Calculated properties

Crystal  Symmetry  System  Method  Remark  Result  experimental value
Pt9Fe2Sc  P4/mmm  -  DFT-r2SCAN  not the ground state  density of electronic states g(E) within roughly 0.4 eV on either side of the Fermi level 0.679 states/eV per atom; spin polarization near EF -10.33 %; max. atomic spin moment ms 3.641 Bohr magnetons  -
beta-MgMoO4  C2/m  -  DFT (LDA)  -  calculated width of the largest electronic gap close to EF 3.502 eV; calculated ε(lowest unoccupied) − ε(highest occupied) 3.502 eV  band gap 4.97 eV (single crystal, optical absorption edge)
IrB  P63/mmc  -  TASK  -  density of electronic states g(E) within roughly 0.4 eV on either side of the Fermi level 0.126 states/eV per atom  -
Al2Cu3Au(001) slab  I41/amd  11.5 Å thick  DFT-PBEsol  -  vacuum work function 4.61 eV  -
Mo2RuVO10  P4  neutral O vacancy (Vac_O) (next to 1 V), supercell of 28 atoms  OFR2  doubtful  spin polarization near EF 41.92 %; total spin moment per cell 3.563 Bohr magnetons  -
Ag2CuAl4  Imm2  -  DFT-r2SCAN  -  density of electronic states g(E) within roughly 0.2 eV on either side of the Fermi level 0.329 states/eV per atom  -
NbS2H  R3m  2D form, 1L  DFT (LDA)  -  ionization potential 6.86 eV  -
Ga3In2PSb4  Cm  neutral In vacancy (VIn) (site 1 of 2), 30-atom cell, chemical potentials of the pure elements  DFT-PBEsol  doubtful  E_form 1.24 eV  -
Ga3ZnZr2  R-3m  -  DFT-r2SCAN  -  a 5.259 angstrom; lattice parameter c 12.64 angstrom  -
K2RbAg3O6  P2/m  -  DFT-r2SCAN  -  average distance between Rb and its 10 nearest neighbours 2.916 angstrom; average distance between K and its 10 nearest neighbours 2.887 angstrom  -
MoNbTaP3  Cm  neutral P vacancy (VP) (next to 2 Mo, 1 Nb and 3 Ta), 36-atom cell, chemical potentials of the pure elements  DFT-r2SCAN  -  E_form 4.17 eV  -
Pb3SnCs4Br12  I4/m  -  DD-r²SCANH  -  calculated bandgap 2.76 eV  -
Cu2Ta3NbSb6  Fmm2  -  mBEEF  -  density of electronic states g(E) within roughly 0.4 eV on either side of the Fermi level 0.512 states/eV per atom; mixing energy relative to CuNb2Sb3 and CuTa2Sb3 in the P-4m2 structure -1.562 meV per atom  -
NiSn2F6(10-10) slab  P-3  20.3 Å thick  HSE03  -  ionization potential 6.93 eV  -
RbVBr3  -  (10-10) film, about 13 Å thick, with Cs for the outermost Rb  DFT-HSE06  -  total magnetic moment per atom 0.60 μB per atom  -
LiMnF4  P21/c  -  DFT-r2SCAN  -  V/N 10.9 Å³/atom  -